Simulation summary

iron cobalt tin silicide (FeCoSnSi3) (#5) by GGA-PBEsol => volume per atom 13 A^3/atom
Sn5S2Se2Te (#160) by r²SCAN => volume per atom 28 A^3/atom
lanthanum platinum antimonide (LaPtSb) (#216) by GGA-PBEsol => volume per atom 26 A^3/atom
barium strontium lead telluride (Ba2SrPbTe4) (#10) by vdW-DF-cx => volume per atom 39 A^3/atom
tungsten nitride (W3N2) (#167) by rSCAN => volume per atom 11 A^3/atom
potassium sodium niobium oxide (K2NaNbO4) (#82) by GGA-PBEsol => volume per atom 19 A^3/atom
antifluorite magnesium silicide by SG4 => volume per atom 21 A^3/atom [expt.: volume = 21.22 Å³/atom (diffraction)]
Ca-Sc-Ta-Ir compound CaScTaIr2 (#119) by GGA-PBEsol => volume per atom 21 A^3/atom
Cu-Sn compound CuSn4 (#68) by PET-MAD-S 1.6 (machine-learned potential) (remark: doubtful) => volume per atom 25 A^3/atom
gold aluminum sulfide (AuAlS2) (#166) by GGA-PBEsol => volume per atom 19 A^3/atom
copper indium aluminum oxide (Cu3In2AlO6) (#12) by GGA-PBEsol => volume per atom 12 A^3/atom
SrGa2Se4 (I422) by r²SCAN => volume per atom 27 A^3/atom
Sn2Pb3Se2Te3 (R3m), -2.4% uniaxial strain along [1-100] by r²SCAN => volume per atom 31 A^3/atom
CdBe4SSe4 (#119) by GGA-PBEsol => volume per atom 18 A^3/atom
Sc-Cu-Pb compound ScCuPb (#216) by PET-MAD-S 1.6 (machine-learned potential) => volume per atom 21 A^3/atom
potassium thallium iodide (KTlI2) (#160) by LDA => volume per atom 39 A^3/atom
magnesium zinc sulfide (MgZnS2) (#115), (001) plane strained biaxially by +1% by GGA-PBEsol => volume per atom 21 A^3/atom
YPt5 (F-43m) by HSE => volume per atom 17 A^3/atom
strontium silver lithium germanide (SrAgLiGe2) (#119) by optPBE-vdW => volume per atom 22 A^3/atom
potassium platinum sulfide (K2PtS2) (#36) by GGA-PBEsol => volume per atom 24 A^3/atom [expt.: K2PtS2 (Immm): volume = 23.82 Å³/atom (diffraction)]
sodium thorium antimonide (Na2ThSb2) (#164) by r²SCAN+D3(BJ)-ATM+SOC => volume per atom 31 A^3/atom
MgNbVO2F8 (#8) by r²SCAN+D3(BJ) => volume per atom 15 A^3/atom
GeSi (#139) by r²SCAN => volume per atom 18 A^3/atom
Cs5H3F2 (#12) by r²SCAN => volume per atom 30 A^3/atom
1T-tantalum diselenide by HSE06+D3(BJ) => volume per atom 20 A^3/atom [expt.: TaSe2 (P63/mmc): volume = 21.58 Å³/atom (diffraction)]
Hf-Rh-Cu compound Hf3RhCu2 (#123) by GGA-PBEsol => volume per atom 17 A^3/atom
B3N2P (Imm2), -1.5% biaxial strain in the (100) plane by PET-MAD-S 1.6 (machine-learned potential) => volume per atom 8 A^3/atom
Cd-Sc-Ag compound CdSc3Ag2 (#123) by TPSS => volume per atom 20 A^3/atom
MoSi2-type Ti2Pd by rev-vdW-DF2 => volume per atom 16 A^3/atom [expt.: volume = 16.00 Å³/atom (diffraction)]
In3Al2As5 (R3m), +3% uniaxial strain along [0001] by vdW-DF3-opt1 => volume per atom 27 A^3/atom
B6P2AsSb3 (P3m1) by AM05 => volume per atom 15 A^3/atom
half-Heusler TaRhSn by MS2 => volume per atom 19 A^3/atom